Calculated properties

Compound, Space group, Case, measured, Method, Result
AlBN2, P-4m2, +1.5% biaxial strain in the (110) plane, -, HSE06+BSE, real part of the complex refractive index at 589 nm with excitonic effects 2.265
CoB, P63/mmc, -, CoB (Pnma): volume 7.86 Å³/atom (diffraction), DFT-r2SCAN, mean atomic volume 8.0 Å3/atom
As2Ga6P3Sb, P3m1, -, -, GFN1-xTB (tight binding), K0 63 GPa
AgCd5, P4/mmm, -, -, DFT-PBEsol, ρλ along the c-axis 8.248 10⁻¹⁶ Ω m²
MgHfO3, R-3, -, -, MACE-MPA-0 (machine-learned potential), K0 143 GPa
calcium metaniobate, C2/m, -, "CaNb2O6 (Pbcn): static permittivity 22.8 (298 K, component 11, at 5-500 kHz)", DFT-PBEsol, static dielectric constant ε0 16.1
HfS8SnV2, P2/m, in the SnHfNb2S8 lattice, -, HSE03, net spin moment 0.17 Bohr magnetons per atom
InScZr, Cmcm, -, -, DFT-HSE06, computed energy gap 0.00 eV
C2TaV2, R-3m, in the HfV2C2 lattice, -, DFT-HSE06, electronic DOS in a window of about ±0.2 eV centered on the Fermi energy 0.401 states/eV per atom
Ag3BaSi, R3m, -, -, HSE12s, mean atomic volume 24.4 Å3/atom
ordered Ba0.5Sr0.5SO4, R-3, under 15 GPa pressure, -, PBEsol0+SOC, mean atomic volume 11.8 Å3/atom
Al3CoRh2, P4/mmm, -, -, DFT-r2SCAN, computed energy gap 0.00 eV